DFT results

trigonal Al$_3$GaN$_4$ (P3m1, #156), under 10 GPa by HSE06 -> calculated band gap 5.09 eV [experiment: Al3GaN4 (alloy, P63mc): band gap = 5.2 eV (film, doped, 295 K, photoluminescence)]
monoclinic PbCO$_2$Cl (C2/m, #12), -1% (010) biaxial strain by HSE06 -> calculated band gap 4.28 eV